According to HSE06, the (010) surface of Li2BrI (space group Cm) (8.6 Å film) has a calculated smallest direct gap of 5.551 eV.

According to HSE06, the (110) surface of Ca3Al2Ge4 (space group C2/m, No. 12) (3.8 Å film) has a calculated smallest direct gap of 0.601 eV.

At the LDA level, CsRb4I5 (space group R-3m, No. 166) shows a calculated smallest direct gap of 3.451 eV.

According to HSE06, the (110) surface of CsSnS3 (space group P-1, No. 2) (10.8 Å film) has a calculated smallest direct gap of 3.075 eV. Experiment gives bulk CsSnS3 (triclinic, P-1) a band gap of 2.44 eV.

According to HSE12s, a (010)-oriented film of Mg5CdS6 (about 11 Å thick ({110} on the underlying cubic axes), with Se for the outermost S) has a calculated smallest direct gap of 1.806 eV.

According to HSE06+D3, a 2D form of BSe (space group R3m, No. 160) (2 layers) has a calculated smallest direct gap of 4.001 eV.

At the HSE06 level, a 2D form of SnGeSe3 (space group P21/c, No. 14) (1 layer) shows a calculated smallest direct gap of 2.254 eV.

According to HISS, AcSCl (space group F-43m) has a calculated smallest direct gap of 5.189 eV.

At the HSEsol level, the (110) surface of chalcopyrite-ordered InGaAs2 (10.4 Å film) shows a calculated smallest direct gap of 1.391 eV. As measured, Ga0.5In0.5As (alloy, F-43m) has a band gap of 0.72 eV (polycrystal, 300 K, direct, n = 5e16 to 2.5e18 cm-3, photoconductivity).

At the HISS level, IrPTe (space group Pca21, No. 29) shows a calculated smallest direct gap of 2.464 eV and a hole mass (harmonic mean over directions) of 0.333 m_e.

According to r2SCAN, a sheet of W2Mo3S9Se (space group Cm) (1 layer) has a calculated smallest direct gap of 1.821 eV.

At the r2SCAN level, TaNO (space group C2/m, No. 12) shows a calculated smallest direct gap of 2.853 eV. In experiments on it, the smallest direct gap is 2.59 eV (powder, optical).

According to HISS, the (100) surface of In4GeS3 (space group Pmmn) (5.5 Å film) has a calculated smallest direct gap of 1.279 eV.

At the HISS level, the (110) surface of GaTaO4 (space group Pnc2, No. 30) (8.5 Å film) shows a calculated smallest direct gap of 5.911 eV.

According to HSE06, the (010) surface of Pb3Sn2Se5 (space group Immm, No. 71) (9.1 Å film) has a calculated smallest direct gap of 1.029 eV.

According to HISS+SOC, AgZnAsO4 (space group I-4) has a calculated smallest direct gap of 4.278 eV.